First-principles data

[GGA-PBE] Ti₃Hf₂C₂N₃ (space group #160), (0001)-plane biaxial strain: +1.2%: out-of-plane strain ε⊥ for the (0001) orientation = -0.647 %
[PET-OMat-S (machine-learned potential)] TiY₂Ge₂ (space group #127) (remark: without LO-TO splitting): highest Γ-point phonon frequency = 210 1/cm
[GGA-PBEsol] HfWN2 (space group P-6m2): mean atomic volume = 10.6 Å³/atom
[GGA-PBEsol] InAlS3 (space group R-3): ΔEf = -0.85 eV per atom
[GGA-PBEsol] FeTaO₂S₂ (space group #10), cell parameters taken from FeTaO₂Se₂: density of electronic states g(E) within roughly 0.4 eV on either side of the Fermi level = 0.477 states/eV per atom, spin polarisation of the electronic states near the Fermi level = -22.77 %, maximum spin magnetic moment on a single atom = 3.209 Bohr magnetons
[PET-MAD-S 1.6 (machine-learned potential)] Ga8P3As3Sb2 (space group Pm) (remark: without LO-TO splitting): highest Γ-point phonon frequency = 360 1/cm
[RPBE+D3] wurtzite CdS (space group P63mc): calculated direct band gap = 1.282 eV [observed: band gap 2.4 eV (295 K)]
[GGA-PBE] Fe2O3 (space group R-3c), +1% uniaxial strain along [11-20]: mean transverse strain ε_trans = -0.473 %
[SevenNet-0 (machine-learned potential)] LiNi₃Cu₃Sn (space group #38): bulk modulus = 133 GPa
[GGA-PBE] molybdenum triselenide (space group #221): ΔEf = 0.14 eV per atom
[r2SCAN+D4] ordered Na₀.₅Li₀.₅Te (space group #194): calculated band gap = 0.26 eV
[AM05] TiWAl2Co2 (space group P-4m2): net magnetic moment μ = 0.00 Bohr magnetons per atom
[GFN1-xTB (tight binding)] ordered Sn₀.₂₅Si₀.₂₅Ge₀.₅ (space group #25), under 4 GPa pressure (remark: without LO-TO splitting): highest Γ-point phonon frequency = 369 1/cm
[r²SCAN] Ge3SnO8 (space group C2/m): theoretical density = 6.425 g/cc, mean nearest-neighbour distance = 1.903 Å, lattice parameter a = 8.958 Å, lattice parameter b = 5.939 Å, c-axis lattice parameter = 4.514 Å, cell angle beta (conventional cell) = 90.81 degrees
[GGA-PBE] TaN (space group P63/mmc) (remark: doubtful: it includes the strain energy of another functional's geometry): ΔEf = -0.91 eV per atom [observed: TaN (phase not stated): formation enthalpy -252.3 kJ/mol (298 K)]
[GGA-PBEsol] NiVN2Br2 (space group P-6m2), on the lattice of FeVN2Br2: net magnetic moment μ = 0.40 Bohr magnetons per atom
[GGA-PBEsol] lithium tungstate (space group #227), (001)-plane biaxial strain: +2.4%: theoretical density = 5.648 g/cc, mean nearest-neighbour distance = 1.875 Å, shortest O–neighbor distance in the first coordination shell = 1.797 Å, d_max from O to its first coordination shell = 1.797 Å, out-of-plane strain ε⊥ for the (001) orientation = -2.254 %
[PET-MAD-S 1.6 (machine-learned potential)] rock-salt ScN (space group Fm-3m): mean atomic volume = 11.2 Å³/atom [observed: volume 11.46 Å³/atom (diffraction)]
[PBE+D3(BJ)] hexagonal close-packed aluminum: density of electronic states g(E) within roughly 0.2 eV on either side of the Fermi level = 0.401 states/eV per atom, average Fermi velocity = 14.77 10⁵ m/s
[rVV10] PbMgSeTe (space group #160): ΔEf = -0.66 eV per atom
[r²SCAN] ordered Ga₀.₅Al₀.₅BN₂ (space group #38): directionally averaged hole effective mass (harmonic mean) = 0.617 m_0
[DFT-LDA] cubic lead hafnate, under 6 GPa pressure: effective mass of electrons = 0.26 m_0
[MACE-MPA-0 (machine-learned potential)] PtNi5Ge2Si4 (space group Pm), +3% biaxial strain in the (010) plane, other dimensions held: strain energy Es = 24.35 meV/atom, mean in-plane stress (negative in compression) = 9.216 GPa
[LAK] Li₃In (space group #225), +3% [110] uniaxial strain: calculated band gap = 0.00 eV
[revPBE] ordered Mg₀.₅Zn₀.₅O (space group #156), (0001)-plane biaxial strain: +1%: mean atomic volume = 12.7 Å³/atom
[PET-OMat-S (machine-learned potential)] ThAl₄C₄ (space group #87): stiffness matrix element C44 = 77.89 GPa, Poisson's ratio (Voigt–Reuss–Hill average) = 0.247, longitudinal wave speed cL in a polycrystal = 7.055 km s⁻¹, polycrystalline shear wave velocity = 4.087 km s⁻¹, θD from elastic constants = 579.2 K
[r2SCAN+rVV10] GeSSe (space group #156): bulk modulus = 41 GPa
[GGA-PBE] InSbTe₃, 2D slab, biaxially strained in plane by +0.8%: calculated direct band gap = 1.034 eV
[LAK] cubic zirconia (space group #225): effective mass of electrons = 0.92 m_0
[GFN1-xTB (tight binding)] zinc blende gallium nitride, (001)-plane biaxial strain: +3%: strain energy Es = 10.41 meV/atom, mean in-plane stress (negative in compression) = 4.192 GPa
[rev-vdW-DF2] CdSnSTe (space group #38): calculated band gap = 0.00 eV
[GGA-PBE] Ba₂PbSn₃O₉ (space group #123): bulk modulus = 138 GPa